LDA run on Ti₂MoAu (Fm3̄m, No. 225) finished: DOS near E_F (about ±0.2 eV) = 0.945 states/eV per atom, average electron speed at the Fermi level = 3.241 10⁵ m/s
rVV10 run on Si3CSn2 (Imm2), +0.75% biaxial strain in the (100) plane finished: DOS near E_F (about ±0.2 eV) = 0.165 states/eV per atom
HSE06 run on CuBiW2O8 (P1), +1% biaxial strain in the (001) plane finished: calculated band-gap energy = 2.33 eV [lab value: unstrained CuBiW2O8 (P1): band gap 1.97 eV (powder, band-edge photoluminescence)]
PBEsol run on YbLuCo4 (I-4m2) finished: maximum atom-resolved spin moment = 1.260 Bohr magnetons
SevenNet-0+D3(BJ) (machine-learned potential) run on BaSb₂O₄ (R3̄m, No. 166) (remark: without LO-TO splitting) finished: maximum zone-center phonon frequency (no LO-TO splitting) = 710 1/cm
PET-OMat-S (machine-learned potential) run on YbAgSb (F4̄3m, No. 216) finished: V/N = 25.2 Å3/atom [lab value: YbAgSb (Pnma): volume 24.57 Å³/atom (diffraction)]
r2SCAN+SOC run on Ga₄N₂PAs (I4̄2m, No. 121) finished: formation energy = -0.27 eV per atom
PBEsol+DMFT run on Fe3Rh4Ge (P4/mmm), at 8 GPa finished: long-time d-shell moment in the paramagnet (maximum over sites) = 2.848 Bohr magnetons, largest unscreened (instantaneous) d-shell local moment = 3.003 Bohr magnetons
HSE06 run on CsKSe (P4/nmm, No. 129) finished: a-axis lattice constant = 5.307 Å, c-axis lattice parameter = 8.617 Å, mass density = 3.434 g cm⁻³, mean distance to the closest neighbouring atom = 3.377 Å
r2SCAN run on Zr₄AsO₂S (P6̄m2, No. 187) finished: DOS near E_F (about ±0.2 eV) = 0.640 states/eV per atom
HSE06 run on Ca2AlBiO6 (R3) finished: calculated lowest direct bandgap = 3.572 eV
r2SCAN+D3(BJ) run on BiSAt (P2₁/m, No. 11), [100] axis strained uniaxially by +1.5% finished: strain energy per atom = 0.225 meV/atom, σ_uniaxial (tensile > 0) = 0.131 GPa
PBEsol run on ordered In₀.₅Ga₀.₅As₀.₂₅Sb₀.₇₅ (Pmm2, No. 25), -2% biaxial strain parallel to (100) finished: V/N = 29.2 Å3/atom
r2SCAN+D3(BJ)-ATM+SOC run on KCdYF₆ (P312, No. 149) finished: electron effective mass = 0.65 m₀
r2SCAN run on Ta₂WRh (Fm3̄m, No. 225) finished: frequency of the lowest Γ-point optical mode (negative values denote imaginary frequencies) = 148.6 1/cm
HSE06 run on tetragonal YC₂, +2% biaxial strain parallel to (001) finished: frequency of the lowest Γ-point optical mode (negative values denote imaginary frequencies) = 298.1 1/cm
OFR2 run on Ta2GaC MAX phase (P63/mmc), -1.2% uniaxial strain along [1-100] finished: calculated band-gap energy = 0.00 eV
MACE-MPA-0 (machine-learned potential) run on ordered Ti₀.₅Zr₀.₅Cu (P4mm, No. 99), lattice fixed to that of HfZrCu₂ (remark: without LO-TO splitting) finished: maximum zone-center phonon frequency (no LO-TO splitting) = 223 1/cm
PBEsol run on CaCuIn₅ (P4/mmm, No. 123) finished: bulk modulus K = 53 GPa
r2SCAN run on Ta₂NbMoC₃ (R3m, No. 160) finished: bulk resistivity at room temperature = 67.5 uOhm cm
DD-PBE0 run on CsMg₄PAs₂ (P4/mmm, No. 123), (100) biaxial strain, ε_∥ = +2%, ε_⊥ = 0 finished: calculated band-gap energy = 2.23 eV
HSE06 run on ZrTiPt2Si2 (P-4m2), -4.5% biaxial strain in the (001) plane, other dimensions held finished: calculated band-gap energy = 1.67 eV
HSE12s run on Nb5Cr (Cmmm), -3.6% biaxial strain in the (010) plane finished: calculated band-gap energy = 0.00 eV
r2SCAN+SOC run on ZrVAl2 (P4/mmm) (remark: doubtful) finished: average electron speed at the Fermi level = 3.901 10⁵ m/s